Computed values

With DFT (PBEsol), we obtain for higher manganese silicide Mn4Si7 (-1.6% axial strain in the [001] direction) (remark: without LO-TO splitting) an ω_max(Γ) of 546 1/cm. With SCAN, we obtain for TiW2Al6 (space group C222) (at 6 GPa) a density of states N(E) averaged over approximately E_F ± 0.2 eV of 0.758 states/eV per atom. Calculations on Co7Ni2Cu (space group P3m1) (-2.4% axial strain in the [0001] direction) with CHGNet 0.3.0 (machine-learned potential) yield a V/N of 10.8 Å3/atom. With DFT-LDA, we obtain for C6F4I2 (space group P21/c) a calculated lowest direct bandgap of 2.651 eV. With DFT (PBEsol), we obtain for Sr4Pb3O10 (space group I4/mmm) an E_f of -1.85 eV per atom. With evGW0@r2SCAN, we obtain for MgZn2O3 (space group P3m1) (+2.4% axial strain in the [11-20] direction) a calculated lowest direct bandgap of 3.410 eV. When MgZn2O3 (alloy, P63mc) is measured, the band gap is 3.99 eV (film, optical transmission). Calculations on tetradymite-type Sb2SeTe2 (space group R-3m) (applied [1-100]–[0001] shear of +1.8%) with M05 yield a calculated bandgap of 1.09 eV. When unstrained Sb2SeTe2 (R-3m) is measured, the band gap is 0.34 eV (296 K, optical transmission). With HSE06 hybrid DFT, we obtain for CdBe3Se2Te2 (space group R3m) a V/N of 22.5 Å3/atom. Calculations on Sr2PdI (space group P21/m) with HSE06 hybrid DFT yield a density of states N(E) averaged over approximately E_F ± 0.2 eV of 0.267 states/eV per atom. With MACE-MPA-0 (machine-learned potential), we obtain for Ti5CrMn6 (space group Immm) an E_f of -0.27 eV per atom. Calculations on GaScO3 (space group Cmcm) with DFT (PBEsol) yield an E_f of -2.74 eV per atom. With rev-vdW-DF2, we obtain for CO2 (space group Pbcn) (at 1.5 GPa) (remark: doubtful) a harmonic average of the effective mass of holes over crystal directions of 2.581 m₀. With HSE06 hybrid DFT, we obtain for NaKMg2BiSb (space group Aem2) a calculated bandgap of 1.11 eV. Calculations on BAl3P2As2 (space group Cmm2) with DFT (PBEsol) yield a V/N of 19.2 Å3/atom. Calculations on WGe2 (space group I4/mmm) (+1.2% biaxial strain in the (110) plane) with r2SCAN meta-GGA yield a lattice parameter a of 3.336 angstrom, a lattice constant c of 8.279 angstrom, a density ρ of 11.86 g/cc, an average nearest-neighbor distance ⟨d_NN⟩ of 2.683 angstrom, a smallest first-neighbour distance of germanium of 2.677 angstrom and a distance from germanium to the furthest atom in its first coordination sphere of 2.801 angstrom. Experimentally, unstrained WGe2 (I4/mmm) has a = 3.32, c = 8.192 Å (powder, diffraction). Experimentally, unstrained WGe2 (MoSi2 type, I4/mmm) has a density of 12.1 g/cm³ (X-ray density, Ge-rich limit of homogeneity range, X-ray powder diffraction). With DFT (PBEsol), we obtain for Ti9Cd3CN2 (space group P-3m1) a density of states N(E) averaged over approximately E_F ± 0.4 eV of 0.737 states/eV per atom. Calculations on ordered Hg0.125Cd0.375Zn0.5Te (space group R3m) (applied [0001]–[1-100] shear of +1.2%) with DFT (PBEsol) yield a harmonic average of the effective mass of holes over crystal directions of 0.121 m₀, a strain energy E_s of 0.233 meV atom⁻¹ and a τ of 0.194 GPa. With r2SCAN meta-GGA, we obtain for Co2Pt3Ni2 (space group I4mm) ([110] axis strained by +2.4%, remaining dimensions unchanged) (remark: doubtful: the cells may be in different spin or electronic states, so their differences needn't come from the stated change) a density of states N(E) averaged over approximately E_F ± 0.2 eV of 0.984 states/eV per atom, a spin polarisation near the Fermi level of -66.04 %, a maximum local spin moment of 2.219 μ_B, a strain energy E_s of 9.323 meV atom⁻¹ and a uniaxial stress (tension positive) of 7.147 GPa. Calculations on AsSeI (space group C2/m) with DFT-LDA yield an effective mass of electrons of 0.24 m₀. Calculations on Ba2Pt3AuSn4 (space group P-4m2) with HSE06 hybrid DFT yield a density of states N(E) averaged over approximately E_F ± 0.2 eV of 0.396 states/eV per atom. Calculations on HfZrSn2S8 (space group P2/m) with r2SCAN+D3(BJ) yield a calculated lowest direct bandgap of 0.972 eV. Calculations on Ti2ZnGa3 (space group Cmmm) (-1.5% uniaxial strain along [100]) with MACE-MPA-0 (machine-learned potential) yield a strain energy E_s of 1.379 meV atom⁻¹ and a uniaxial stress (tension positive) of -1.898 GPa. Calculations on W2MoS4Te2 (space group Cm) (+2% axial strain in the [010] direction) with PET-MAD-S 1.6+D3(BJ) (machine-learned potential) yield a V/N of 20.5 Å3/atom. With r2SCAN meta-GGA, we obtain for Sr2Au3AlSi4 (space group P-4m2) an E_f of -0.50 eV per atom. Calculations on V3Te (space group I-42m) with TM yield a density of states N(E) averaged over approximately E_F ± 0.4 eV of 1.016 states/eV per atom. With HISS, we obtain for strontium iron niobate (Sr2FeNbO6) (space group C2/m) (-1.2% axial strain in the [010] direction) (remark: not the ground state) a calculated bandgap of 3.63 eV. In experiments on unstrained Sr2FeNbO6 (cubic double perovskite, Fm-3m), the band gap is 2.06 eV. With DFT-LDA, we obtain for Sb2STe2 (space group Cm) (at 6 GPa) (remark: doubtful: the gap is so narrow that the bands may be crossed or inverted) a calculated lowest direct bandgap of 0.238 eV. Calculations on CoNb (space group Pm-3m) with MS1 yield a magnetization M of 0.91 Bohr magnetons per atom. With rVV10, we obtain for C7H4I2Se (space group P21/m) a Hill shear modulus of 5.22 GPa, a Young's modulus (Voigt–Reuss–Hill average) of 13.99 GPa and a Poisson's ratio (Voigt–Reuss–Hill average) of 0.341. Calculations on AgSn (space group P4mm) with PBEsol+D3(BJ) (remark: doubtful: it includes the strain energy of another functional's geometry) yield a relative energy E_rel vs. the CsCl-type polymorph of -55.32 meV atom⁻¹. With r2SCAN+rVV10, we obtain for HfNbVTe6 (space group P3m1) a density of states N(E) averaged over approximately E_F ± 0.2 eV of 0.557 states/eV per atom, a spin polarisation near the Fermi level of 40.84 % and a maximum local spin moment of 1.715 μ_B. With HSE06+D3(BJ), we obtain for C16H24B2P2 (space group P-1) (at a pressure of 1 GPa) a calculated lowest direct bandgap of 4.944 eV and a harmonic average of the effective mass of holes over crystal directions of 1.789 m₀.